Calculated properties

Formula; Symmetry; System; Functional; Remark; Work function φ [eV]; measured
TiGa3; -; (100) film, ~8 Å thick, outermost Ga replaced by Si; DFT (PBEsol); -; 4.49; -
(100)-oriented CoAuPb4 surface; I422, no. 97; 13.8-Å-thick slab; DFT (PBEsol); -; 3.72; -
(101)-oriented epsilon-TiH2 surface; I4/mmm, no. 139; 10.1-Å-thick slab; DFT (PBEsol); -; 4.24; -
(11-20)-oriented CuGaOS surface; P3m1, no. 156; 5.2-Å-thick slab; revPBE; doubtful; 4.86; -
(10-10)-oriented TaNb2C3 surface; P-3m1, no. 164; 11.0-Å-thick slab; rVV10; -; 4.31; -
(010)-oriented TaW surface; Cmmm, no. 65; 9.3-Å-thick slab; DFT (PBE); -; 4.76; -
(10-10)-oriented WMo2 surface; P-3m1, no. 164; 11.5-Å-thick slab; DFT-LDA; -; 4.00; -
(110)-oriented TiVSi4 surface; F222, no. 22; 6.1-Å-thick slab; DFT (PBE); -; 4.19; -
TaS2; R-3m; sheet, 3 layers; PBE+D3(BJ); -; 5.09; TaS2 (P63/mmc): work function = 5.6 eV
(11-20)-oriented MoSiC2 surface; R3m, no. 160; 7.8-Å-thick slab; DFT (PBE); -; 4.58; -
(111)-oriented Cu3Au-type Au3Li surface; -; 6.9-Å-thick slab; DFT (PBEsol); -; 4.74; -
(100)-oriented RuNiSi2 surface; P2_1, no. 4; 4.6-Å-thick slab; DFT (PBEsol); -; 4.54; -
ScGe2SbSe5; P3m1, no. 156; sheet, 2-layer-thick film; rev-vdW-DF2; doubtful; 6.38; -
VSiC2; P3m1; (11-20) surface, 6.3 Å film; DFT (PBE); -; 4.36; -
(100)-oriented BaZn2Ga2 surface; P4/nmm, no. 129; 4.5-Å-thick slab; DFT (PBE); -; 3.09; -
ZrSnSe4; -; sheet; DFT (PBEsol); doubtful; 5.82; -
Pb4SnSe5; I4/mmm; (100) surface, 6.4 Å film; DFT (PBEsol); -; 4.07; -
CoNiSi2; P21; (001) surface, 13.4 Å film; optB86b-vdW; -; 4.93; -
(0001)-oriented hexagonal NbSi2 surface; -; 8.8-Å-thick slab; DFT (PBE); -; 4.17; NbSi2 (P6222): work function = 4.18 eV (298 K)
ZrTa2C3; Immm; (001) surface, 14.5 Å film; DFT (PBE); -; 4.23; -
(100)-oriented TaMoGe2Si2 surface; C2/m, no. 12; 12.2-Å-thick slab; DFT (PBEsol); -; 4.23; -
WMoS2Te2; Cm, no. 8; sheet, 2-layer-thick film; DFT (PBEsol); -; 3.28; -
VSe; P63/mmc; (11-20) surface, 7.3 Å film; PW91; not the ground state; 4.36; -
HfZrTiSe6; -; neutral Zr vacancy in a sheet, 36-atom cell; revPBE; -; 5.75; -